FePtNi2 in P2/m
functional: EAM (force field)
remark: without LO-TO splitting
highest optical phonon frequency at Γ: 284 cm⁻¹

MoSeTe in P2_1/m, +0.8% equibiaxial strain in (001)
functional: DFT-LDA
DOS near EF (about ±0.4 eV): 0.379 states/eV per atom

Na2TiCrO6 in P4/mmm
functional: PET-MAD-S 1.6 (machine-learned potential)
softest optical mode frequency at q = 0 (negative if unstable): -460.4 cm⁻¹

Cu2NiCrF7 in Imma
functional: PBE+U
net magnetization: 0.09 Bohr magnetons per atom

β-Si3N4 in P6_3/m, external pressure of 4 GPa
functional: GGA-PBEsol
calculated min. direct gap: 4.434 eV
expt.: Si3N4 (Fd-3m) at ambient pressure: band gap = 4.85 eV (powder, soft X-ray emission and absorption)

ScRh3Co3P4 in Pm
functional: PET-OMat-S (machine-learned potential)
remark: without LO-TO splitting
highest optical phonon frequency at Γ: 469 cm⁻¹

cinnabar-type CdTe in P3_121, +1.5% equibiaxial strain in (10-10)
functional: CHGNet 0.3.0 (machine-learned potential)
strain energy: 1.486 meV/atom
average in-plane stress (tensile positive): 0.501 GPa

rocksalt MgSe
functional: r²SCAN
mean atomic volume: 20.4 Å³ per atom

rocksalt InN in Fm-3m, -1.5% equibiaxial strain in (001)
functional: GGA-PBEsol
crystal density: 8.705 g cm⁻³
mean nearest-neighbour distance: 2.286 Å
shortest N nearest-neighbour distance: 2.286 Å
longest center-to-vertex distance in the N coordination polyhedron: 2.352 Å
out-of-plane strain normal to (001): 1.361 %
expt.: unstrained InN (wurtzite, P63mc): density = 6.78 g/cm³

In2SbAs in P-4m2, ordered, space group P-4m2, 22% unlike pairs
functional: PET-OMAD-S+D3(BJ) (machine-learned potential)
mean atomic volume: 30.3 Å³ per atom

NaFeSn2O6 in C2/c, ferromagnetic
functional: r²SCAN
enthalpy of formation: -1.72 eV atom⁻¹

AgNiAl2 in P-6m2
functional: AM05
remark: doubtful
DOS near EF (about ±0.2 eV): 0.350 states/eV per atom

BaPtSi3 in I4mm, -1% uniaxial deformation along [001]
functional: GGA-PBEsol
mean strain normal to the load axis: 0.296 %

GaVC2 in P3m1
functional: GGA-PBEsol
a-axis lattice constant: 3.373 Å
c lattice constant: 9.344 Å
crystal density: 5.219 g cm⁻³
mean nearest-neighbour distance: 1.941 Å
shortest Ga nearest-neighbour distance: 1.976 Å
longest center-to-vertex distance in the Ga coordination polyhedron: 2.103 Å

Ru5Mo in P-3m1
functional: revPBE
DOS near EF (about ±0.4 eV): 0.933 states/eV per atom

RuPdSi2 in Pmn2_1
functional: PET-OMat-S (machine-learned potential)
mean atomic volume: 14.2 Å³ per atom

BiAsO4 in Cmmm
functional: GGA-PBEsol
crystal density: 7.502 g cm⁻³
mean nearest-neighbour distance: 1.934 Å
a-axis lattice constant: 6.984 Å
unit cell dimension b: 7.165 Å
c lattice constant: 3.078 Å
⟨dNN⟩ (As site, 6-fold coordination): 1.907 Å
expt.: BiAsO4 (phase not stated): density = 7.14 g/cm³

CuGaAl in R-3m
functional: PET-OMat-S (machine-learned potential)
mean atomic volume: 16.2 Å³ per atom

ScGe in Cmcm
functional: GGA-PBEsol
mean atomic volume: 18.9 Å³ per atom

GeSiCSn in R3m
functional: GGA-PBE
mean atomic volume: 19.1 Å³ per atom

GeSiO4 in Cmmm, +2% uniaxial deformation along [001]
functional: GGA-PBEsol
remark: without LO-TO splitting
highest optical phonon frequency at Γ: 874 cm⁻¹

WBiBr in P-6m2
functional: DFT-LDA
DOS near EF (about ±0.2 eV): 0.846 states/eV per atom

TiSnS3Se, freestanding sheet, ε_biax = +2% in plane
functional: DFT-LDA
vacuum work function: 6.21 eV

MgZnO2 in P3m1
functional: DFT-LDA
a-axis lattice constant: 3.231 Å
c lattice constant: 5.070 Å
crystal density: 4.407 g cm⁻³
mean nearest-neighbour distance: 1.951 Å
shortest Zn nearest-neighbour distance: 1.958 Å
longest center-to-vertex distance in the Zn coordination polyhedron: 1.959 Å